Simulation summary

Formula; Symmetry; System; measured; Theory; Result
perovskite KZnF3; Pm-3m; on the r2SCAN structure; refractive index = 1.53 (at 589 nm); r²SCAN with independent particles and r²SCAN's gap, at long wavelengths; "refractive index 1.52; birefringence 0.000"
Li₂WO₆Te; P2₁/c; on the r2SCAN structure; -; HSE06 hybrid DFT; calculated band gap 4.92 eV
Ag₂KSbS₄; I4̄2m; -; -; r²SCAN-L; formation energy -0.47 eV per atom
lawrencite (iron(II) chloride); R3̄m; -; formation enthalpy = -341.79 kJ/mol (298.15 K); optB88-vdW; formation energy -0.95 eV per atom
sapphire (aluminium oxide); -; -; bulk modulus = 253 GPa (trigonal); PBEsol, Reuss's bound at 300 K, on the crystal relaxed again in that; bulk modulus 232 GPa
Ti₂GeC MAX phase; P6₃/mmc; -; -; r²SCAN+D4; "isotropic shear modulus 117 GPa; isotropic Young's modulus 285 GPa; isotropic Poisson's ratio 0.220; elastic constant C11 310 GPa; elastic constant C12 83.7 GPa; elastic constant C13 105 GPa"
TiRu₂Ge; Fm3̄m; -; -; SCAN; volume 13.6 Å³ per atom
rock salt europium monosulfide; Fm3̄m; -; volume = 26.58 Å³/atom (diffraction); BLYP; volume 26.9 Å³ per atom
calcia (CaO); -; -; zone-centre LO phonon = 577 cm⁻¹; BLYP; "highest phonon at Γ with LO-TO splitting 532 cm⁻¹; LO phonon at Γ 532 cm⁻¹"
rock salt europium(II) oxide; -; -; optical gap = 1.12 eV (fcc, 4f7 to 5d t2g gap); vdW-DF2; calculated band gap 0.00 eV
molybdenum borocarbide (Mo₂BC); Cmcm; -; -; HSEsol; formation energy -0.32 eV per atom
NaGe₃P₃; Pmc2₁; -; band gap = 2.06 eV (powder, diffuse reflectance); PBE+D3; calculated band gap 1.01 eV
lanthanum orthoferrite (LaFeO₃); -; -; a = 3.92 Å (perovskite, on the paper's own axes); PBE+U; "lattice constant a 5.666 Å; lattice constant b 7.927 Å; lattice constant c 5.582 Å"
aluminum trichloride (AlCl₃); C2/m; on the r2SCAN+rVV10 structure; cohesive energy = 1395.6 kJ/mol (298 K, standard enthalpy of atomisation); RPA; cohesive energy 3.51 eV per atom
klockmannite copper monoselenide; P6₃/mmc; -; volume = 19.31 Å³/atom (diffraction); BEEF-vdW; volume 21.3 Å³ per atom
eskolaite (chromic oxide); -; -; shear modulus = 123.2 GPa (eskolaite, single crystal, 298 K, isotropic average), Young's modulus = 276 GPa (probably elevated), Poisson's ratio = 0.276 (α-Al2O3 type (trigonal), single crystal, 293 K, Hill average, ultrasonic pulse), C11 = 374 GPa (single crystal), C12 = 148 GPa (single crystal), C13 = 175 GPa (eskolaite, 298 K); vdW-DF3-opt2; "isotropic shear modulus 98.7 GPa; isotropic Young's modulus 257 GPa; isotropic Poisson's ratio 0.302; elastic constant C11 310 GPa; elastic constant C12 136 GPa; elastic constant C13 182 GPa"